According to G₀W₀@r2SCAN, aluminum antimonate (I41md, tetragonal) has a calculated E_g^QP (G₀W₀) of 4.42 eV.

According to G₀W₀@r2SCAN, ordered Na0.5Li0.5AlTe2 (I-4, tetragonal) (against: water) has a calculated E_g^QP (G₀W₀) of 3.87 eV.

According to G₀W₀@r2SCAN, Li2CaOS (P63/mmc, hexagonal) has a calculated E_g^QP (G₀W₀) of 5.95 eV.

When GaAl3O6 (alloy, R-3c) is measured, the band gap is 7.88 eV (film, XPS energy-loss onset). At the G₀W₀@r2SCAN level, GaAl3O6 (Pna21) shows a calculated E_g^QP (G₀W₀) of 7.21 eV.